B2 ScRu (Pm-3m, cubic), [001] axis strained uniaxially by -2.4%
functional: GGA-PBE
minimum optical phonon frequency ω_min at the Γ point (imaginary modes negative): 210.9 cm⁻¹

WCr3O8 (Pm), -1.5% biaxial strain in the (001) plane
functional: GGA-PBE
d_max from O to its first coordination shell: 2.104 Å
out-of-plane strain normal to (001): 1.149 %

monoclinic Bi3Sb (Pm, monoclinic)
functional: r²SCAN
calculated band gap Eg: 0.00 eV

β-GaSe (P6_3/mmc, hexagonal), (0001)-plane biaxial strain: +0.8%
functional: HSE06@PBE
calculated band gap Eg: 1.39 eV
experimental value: unstrained GaSe (P63/mmc): band gap 2.0 eV

rhombohedral Bi3Se4 (R-3m, rhombohedral), [1-100] axis strained uniaxially by +1.6%
functional: PBE+D3(BJ)
density of electronic states g(E) within roughly 0.2 eV on either side of the Fermi level: 0.387 states/eV per atom
tension-positive uniaxial stress: -0.284 GPa

trigonal ordered Ga0.125Al0.875N (P3m1, trigonal), (0001)-plane biaxial strain: -1.5%
functional: HSE06@PBE
calculated band gap Eg: 4.75 eV

trigonal ordered AlP0.25As0.375Sb0.375 (P3m1, trigonal)
functional: DFT-LDA
calculated smallest valence-to-conduction band gap at the same k-point: 0.158 eV

Zr3N2O3 (Cmc21), -1.5% biaxial strain in the (001) plane
functional: AM05
electron effective mass m*: 1.08 m₀

hexagonal BaReO3 (P6_3mc, hexagonal)
functional: vdW-DF-C09
density of electronic states g(E) within roughly 0.2 eV on either side of the Fermi level: 0.476 states/eV per atom

LuMgAlC2 (P-4m2), on the lattice of LuCdAlC2
functional: GGA-PBE
average nearest-neighbor distance: 2.294 Å
average Mg-site bond length (4 nearest neighbors): 2.241 Å

tetragonal MgZnGa (I-4m2, tetragonal), in the MgCdGa lattice
functional: GGA-PBEsol
calculated band gap Eg: 0.00 eV

BaCaF4 (P4/mmm), +1% biaxial strain in the (001) plane
functional: GGA-PBE
energy relative to the unstrained structure: 0.944 meV per atom
half-trace of the in-plane stress tensor (compression negative): 1.115 GPa

monoclinic ordered Sn0.25Si0.75S2 (C2, monoclinic), applied [010]–[001] shear of +5.4%
functional: revPBE+D3(BJ)
remark: doubtful: it relaxed to a cell whose proportions differ from the given one's by over 8%
electron effective mass m*: 0.40 m₀

cubic perovskite CsCaF3, (001)-plane biaxial strain: +2%
functional: HSE06@PBE
calculated band gap Eg: 8.82 eV

orthorhombic Ni2InSb (Pmma, orthorhombic)
functional: GGA-PBE
unit-cell parameter a: 5.113 Å
b lattice parameter: 4.001 Å
lattice parameter c: 6.887 Å
density ρ: 8.344 g cm⁻³
average nearest-neighbor distance: 2.587 Å
minimum first-shell coordination distance d_min of Ni: 2.557 Å

hexagonal RbNiCl3 (P6_3/mmc, hexagonal)
functional: GGA-PBE
maximum atom-resolved spin moment: 1.481 Bohr magnetons
experimental value: ordered moment 1.2 μB (for Ni, neutron diffraction)

MgSnN2 (R3m)
functional: GGA-PBEsol
remark: without LO-TO splitting
ω_max(Γ): 663 cm⁻¹

trigonal ordered In0.5Ga0.5Sb0.5As0.5 (P3m1, trigonal)
functional: GGA-PBE
minimum optical phonon frequency ω_min at the Γ point (imaginary modes negative): 39.33 cm⁻¹

orthorhombic Ba2LaCu2TlO7 (Pmm2, orthorhombic), [001] axis strained uniaxially by -0.5%
functional: MACE-MPA-0 (machine-learned potential)
energy relative to the unstrained structure: 0.153 meV per atom
tension-positive uniaxial stress: -0.632 GPa

monoclinic SnWO5 (Pm, monoclinic), [001] axis strained uniaxially by +3.6%
functional: PET-OMat-S (machine-learned potential)
atomic volume: 14.6 A^3/atom

monoclinic ordered Ge0.5Si0.5O2 (C2, monoclinic), [001] axis strained uniaxially by +1.5%
functional: GLLB-SC
electron effective mass m*: 0.71 m₀

tetragonal La2MgSnO6 (P4/mmm, tetragonal)
functional: PBEsol+D3(BJ)
remark: doubtful: it includes the strain energy of another functional's geometry
formation energy from the elements: -2.82 eV atom⁻¹

InGa5P3As3 (Cm), -1.5% biaxial strain in the (001) plane
functional: PBEsol+D3(BJ)
hole effective mass (harmonic mean over directions): 0.168 m₀

ZrSn3S8 (R-3m), +1.6% uniaxial strain along [0001], other dimensions held
functional: GGA-PBE
energy relative to the unstrained structure: 1.445 meV per atom
tension-positive uniaxial stress: 1.172 GPa
hole effective mass (harmonic mean over directions): 1.022 m₀

hexagonal ordered Si0.5Ge0.5 (P6_3/mmc, hexagonal)
functional: GFN1-xTB (tight binding)
density of electronic states g(E) within roughly 0.2 eV on either side of the Fermi level: 0.488 states/eV per atom
mean carrier speed at the Fermi energy: 6.332 10⁵ m/s
energy relative to the Pm phase: 368.2 meV per atom

SrCa2Zr2Nb2O12 (R-3m)
functional: GGA-PBE
electron effective mass m*: 0.55 m₀

VSe2, sheet
functional: GGA-PBE
magnetic moment per atom: 0.32 Bohr magnetons per atom

monoclinic ordered Mg0.25Cd0.25Zn0.5S (Pm, monoclinic)
functional: PBEsol+D3(BJ)
electron effective mass m*: 0.17 m₀

tetragonal Ga2AlAs3 (I-4m2, tetragonal)
functional: GGA-PBE
atomic volume: 23.9 A^3/atom

trigonal MoTa3Co8 (P3m1, trigonal)
functional: MACE-MPA-0 (machine-learned potential)
atomic volume: 12.6 A^3/atom

w-BN (P6_3mc, hexagonal), (0001)-plane biaxial strain: +1.2%
functional: PBE+D4
atomic volume: 6.0 A^3/atom
experimental value: unstrained BN (F-43m): volume 5.91 Å³/atom (diffraction)

trigonal SnMoSe4 (P-3m1, trigonal), external pressure of 2 GPa
functional: PBE+D3(BJ)
unit-cell parameter a: 3.477 Å
lattice parameter c: 24.28 Å
density ρ: 6.931 g cm⁻³
average nearest-neighbor distance: 2.635 Å
minimum first-shell coordination distance d_min of Mo: 2.568 Å
d_max from Mo to its first coordination shell: 2.570 Å